Simulation summary

formula; symmetry; system; expt.; functional; result
vysotskite (PdS); -; -; -; r2SCAN; largest principal value of the r2SCAN BTE lattice thermal conductivity tensor at 300 K 24.29 W m⁻¹ K⁻¹
Ag2InGaS4; I-4; -; -; r2SCAN; "rigidity modulus 17 GPa; E 48 GPa"
orthorhombic V2SiO5; Fddd, No. 70; -; -; Boltzmann equation in r2SCAN+U; "κC/(κP + κC) at T = 300 K (r2SCAN+U phonon BTE) 6.89 %; mean phonon Γ/ω at 300 K (r2SCAN+U BTE) 1.43 %"
orthorhombic Sc5Sb4Te; Immm, No. 71; -; -; Eliashberg theory (on r2SCAN's linear response, with PBEsol's spin-orbit correction); "Sommerfeld coefficient γ (r2SCAN, SOC-corrected where applicable) 7.04 mJ/(mol K²); anisotropic Eliashberg Tc (r2SCAN, with any spin-orbit correction) 0.0 K; r2SCAN electron-phonon coupling constant λ including any spin-orbit correction 0.14; r2SCAN superconducting transition temperature from isotropic Eliashberg theory including any spin-orbit correction 0.0 K; product λ⟨ω²⟩ of EPC constant and mean square phonon frequency 65.5 meV²; logarithmic moment ω_log of the Eliashberg spectral function at the r2SCAN level, after any spin-orbit correction 18.7 meV"
tetragonal CuIn3P2Se2; P-4m2, No. 115; temperature: 300, mass of: Cu, mass: 107.9; -; Boltzmann equation in r2SCAN+rVV10, with Cu's mass set to 107.9; "Tr(κph)/3 at T = 300 K from the phonon Boltzmann equation at the r2SCAN level, with one atomic species assigned a different mass 7.39 W m⁻¹ K⁻¹; r2SCAN Boltzmann-transport lattice thermal conductivity κl along the best-conducting direction at 300 K after mass substitution on one element 8.64 W m⁻¹ K⁻¹; minimum over directions of the lattice thermal conductivity κl at 300 K from r2SCAN Boltzmann transport with mass substitution on one element 4.89 W m⁻¹ K⁻¹; r2SCAN-BTE phonon thermal conductivity anisotropy factor (highest/lowest direction) at 300 K after changing the atomic mass of one element 1.77; κ_lat (avg., isotopically pure, 300 K, r2SCAN-BTE, mass of one element modified) 7.44 W m⁻¹ K⁻¹; r²SCAN BTE mode-averaged phonon linewidth normalized by frequency at 300 K with mass substitution on one element 1.91 %"
hexagonal Na8SnO6; P6_3cm, No. 185; -; -; Boltzmann equation in r2SCAN; "r2SCAN coherence fraction κC/(κP + κC) at 300 K 16.4 %; ratio of largest to smallest principal lattice thermal conductivity at 300 K from the phonon Boltzmann equation at the r²SCAN level 1.02; r2SCAN BTE phonon thermal conductivity κph in the direction of poorest heat conduction at 300 K 3.11 W m⁻¹ K⁻¹; r2SCAN average phonon linewidth-to-frequency ratio at 300 K 3.8 %; mean κ_lat at T = 300 K obtained by solving the phonon Boltzmann equation with r2SCAN force constants 3.15 W m⁻¹ K⁻¹"
orthorhombic CaHfO3; -; -; -; r2SCANh; "calculated minimum direct band gap 5.94 eV; calculated band gap in the presence of spin-orbit coupling 5.88 eV; crystallographic density Dx 7.00 g cm⁻³; energy above the convex hull of competing phases -38 meV/atom"
monoclinic Sc2Hf3N4; C2/m, No. 12; -; -; r2SCAN; V/N 13 Å³ per atom
tetragonal AgCuZnSiTe4; I-4, No. 82; -; -; r2SCAN+rVV10; "rigidity modulus 22 GPa; E 59 GPa"
chalcopyrite MgSiP2; I-42d; -; band gap = 2.34 eV (chalcopyrite, UV-vis-NIR transmittance), density = 2.296 g/cm³ (chalcopyrite, X-ray); HSE06; "calculated minimum direct band gap 1.99 eV; crystallographic density Dx 2.28 g cm⁻³; energy above the convex hull of competing phases -68 meV/atom"
Ba2DyReO6; Fm-3m; -; -; r2SCAN, at 300 K with vibrations; r2SCAN volume at 300 K including vibrational effects 14.87 Å³ per atom
orthorhombic Mn3Fe(110) slab; Immm, No. 71; -; -; r2SCAN+rVV10; γ_surf 2.5 J/m2
orthorhombic LiGaTeS; Pna2_1, No. 33; -; -; HSE06; calculated minimum direct band gap 3.30 eV
wolframite-type ZnMoO4(010) slab; -; -; -; r2SCAN; γ_surf 0.4 J/m2
monoclinic Ge2Te3(001) slab; C2/m, No. 12; -; -; r2SCAN; IP 5.5 eV
MnAu8; I4/mmm; -; -; r2SCAN+rVV10, from the optical spectrum; Drude plasma energy ħω_p 6.08 eV
Cs3KS4; Pmm2; -; -; r2SCAN+rVV10; "crystallographic density Dx 2.98 g cm⁻³; energy above the convex hull of competing phases 34 meV/atom; E_coh 3.06 eV/atom"
orthorhombic Sc3RuAg2; Cmmm, No. 65; -; -; Meep, on r2SCAN; "WGP ER (λ = 248 nm) 24.5 dB; pass-axis transmittance of the wire grid at 248 nm 46 %"
tetragonal AgCuIn2Se4; I-4, No. 82; -; -; r2SCAN+rVV10; largest principal value of the r2SCAN BTE lattice thermal conductivity tensor at 300 K 1.89 W m⁻¹ K⁻¹
cubic Li3Ir; Fm-3m, No. 225; -; -; r2SCAN; "crystallographic density Dx 6.80 g cm⁻³; energy above the convex hull of competing phases 271 meV/atom; E_coh 2.89 eV/atom; N(EF) 0.16 per eV per atom"
tetragonal Sr2CuCoN2; P4_2/mnm, No. 136; -; -; r2SCAN; bulk modulus 93 GPa
orthorhombic LiSrTa2O6F; Imma, No. 74; -; -; r2SCAN; V/N 13 Å³ per atom
trigonal CaAu6Bi2(01-11) slab; P3m1, No. 156; -; -; r2SCAN+rVV10; γ_surf 1.0 J/m2
trigonal Li2Ni3Zn4; P-3m1, No. 164; -; -; r2SCAN; r2SCAN square-wire resistivity ρ (w = 8 nm, T = 300 K) 17.5 μΩ·cm
rhombohedral BiGeTe3; R-3, No. 148; -; -; r2SCAN+rVV10; enthalpy of formation -0.2 eV/atom
MnAl2Si; P21/c; -; -; Meep, on r2SCAN with the gap of HSE06; "WGP ER (λ = 365 nm) 44.3 dB; pass-axis transmittance of the wire grid at 365 nm 55 %"
Hf5Ge3N; P63/mcm; -; -; r2SCAN; CIELAB a* − b* -3.7
triclinic Mg2In6Sn(11-2) slab; P-1, No. 2; -; -; r2SCAN; vacuum work function 3.9 eV
rhombohedral BiScO3; R3c, No. 161; -; -; r2SCAN with the gap of HSE06, with independent particles; "imaginary part of the film's refractive index at 532 nm 0.00; n (film, λ = 532 nm) 2.38"
monoclinic AgCdGaTe3; Cm, No. 8; -; -; r2SCAN+rVV10; "crystallographic density Dx 5.88 g cm⁻³; energy above the convex hull of competing phases 22 meV/atom; E_coh 2.86 eV/atom"
tetragonal ScHfSb; P4/nmm, No. 129; -; -; r2SCAN; "square root of the Fermi-surface average of v_F² 3.49 10⁵ m/s; plasma frequency for light polarized along a 3.94 eV; ħω_p,b 3.94 eV; c-axis plasma frequency 2.09 eV"
hawleyite (CdS); -; temperature: 900, bands: hse06, carriers: holes, doping: 19; -; r2SCAN's bands fitted to HSE06's (with spin-orbit coupling); band-gap energy of the bands employed, from HSE06 with spin-orbit coupling (SOC) 2.12 eV